Calculations on La2O6ScY (P1) with DFT-PBEsol yield a lowest optical phonon at the zone centre (negative if imaginary) of 80.37 cm⁻¹, a mean electronic relative permittivity of 4.400 and a long-wavelength refractive index (mean over directions) of 2.098.
With DFT (r2SCAN), we obtain for InSbSn (F-43m) (remark: without LO-TO splitting) a highest zone-center phonon frequency of 74 cm-1.
Calculations on HfNbO6Y (P-31c) with DFT (r2SCAN) yield a theoretical band gap of 4.15 eV.
Calculations on Ba4Ge2SeS7 (P1) with DFT-PBEsol yield a lowest optical phonon at the zone centre (negative if imaginary) of 41.14 cm⁻¹, a mean electronic relative permittivity of 5.502 and a long-wavelength refractive index (mean over directions) of 2.345.
Calculations on AuLiMgSe2 (Pccm) with DFT-PBEsol (remark: without LO-TO splitting) yield a highest zone-center phonon frequency of 358 cm-1.
With MACE-MPA-0 (machine-learned potential), we obtain for Cl5ORb2W (I4mm) a volume of 30.0 Å³/atom.
Calculations on NaO2RbZn (C2/c) (using the KNaZnO2 cell parameters) with DFT-PBEsol yield a theoretical smallest direct gap of 2.003 eV.
Calculations on SrAl2Te4 (I422) with r²SCAN-L yield a volume of 33.5 Å³/atom.
Calculations on BaLiP (P4/nmm) with SevenNet-l3i5 (machine-learned potential) yield an elastic constant C44 of 22.34 GPa, a Poisson's ratio (Hill average) of 0.232, a longitudinal speed of sound in a polycrystal of 4.146 km/s, a transverse speed of sound in a polycrystal of 2.450 km/s and an elastic Debye temperature of 276.7 K.
Calculations on MoS4Te (P2/m) with HSEsol yield a theoretical band gap of 0.00 eV.
Calculations on B2BaGa2O7 (R32) with DFT-PBEsol (remark: doubtful) yield a hole mass (harmonic mean over directions) of 8.291 m_e.
Calculations on LaSeSnY (R3m) with PET-MAD-S 1.6 (machine-learned potential) yield a lowest optical phonon at the zone centre (negative if imaginary) of 96.40 cm⁻¹.
Calculations on Au2Ca4P4PdPt (Imm2) with PET-OMat-S (machine-learned potential) yield a formation energy of -0.98 eV/atom.
Calculations on NiScSn (F-43m) with MACE-MPA-0 (machine-learned potential) yield a volume of 19.7 Å³/atom. Experimentally, NiScSn (Pnma) has a volume of 18.03 Å³/atom (diffraction).
Calculations on KRb3Mg4Bi4 (I4mm) with PBEsol+D3(BJ) (remark: doubtful: it includes the strain energy of another functional's geometry) yield an energy of mixing from RbMgBi and KMgBi in the P4/nmm structure of 1.659 meV/atom.
Calculations on W3MoSi2C6 (P3m1) with hybrid DFT (HSE06) yield a density of states within about 0.4 eV of the Fermi level of 0.363 states/eV per atom.
Calculations on MgP2Pb (I-42d) with GAM (remark: doubtful) yield a mean electronic relative permittivity of 11.19 and a long-wavelength refractive index (mean over directions) of 3.345.
With PBEsol+DMFT, we obtain for PdV (Pmma) a largest lasting moment of a d shell in the paramagnet of 0.790 μB, a largest instantaneous moment of a d shell of 2.122 μB and a mass enhancement of the quasiparticles of 1.713.
With r²SCAN+SOC, we obtain for Au2In2MgSr (P-3m1) a density of states within about 0.2 eV of the Fermi level of 0.362 states/eV per atom.
Calculations on Ga4GeP2Se (I-42m) with SevenNet-0 (machine-learned potential) yield a volume of 22.4 Å³/atom.
With DFT-PBEsol, we obtain for CGe2Pb2Sn (I-4m2) a density of states within about 0.2 eV of the Fermi level of 0.288 states/eV per atom, a shear modulus (Hill average) of 20.80 GPa, a Young's modulus (Hill average) of 55.48 GPa, an elastic constant C11 of 77.48 GPa, an elastic constant C12 of 46.44 GPa and an elastic constant C13 of 44.50 GPa.
With WC, we obtain for CCoMgNi2 (P4/mmm) (remark: doubtful: it includes the strain energy of another functional's geometry) an energy of mixing from Co3MgC and Ni3MgC in the Pm-3m structure of -8.023 meV/atom.
With GW (G0W0 from r²SCAN), we obtain for Li5O4Tl (P2/m) a theoretical smallest direct gap of 3.994 eV.
With HISS, we obtain for Ge2LaPdSi (I4mm) a bulk modulus of 108 GPa.